DFT results

| Compound | Symmetry | Functional | Atomic volume [Å^3/atom] | observed |
|---|---|---|---|---|
| ordered Hf₀.₂₅Ti₀.₇₅O₂ | C222, no. 21 | DFT-PBEsol | 12.0 | - |
| hcp indium | P6₃/mmc, no. 194 | DFT-PBEsol | 25.6 | In (I4/mmm): volume = 25.49 Å³/atom (diffraction) |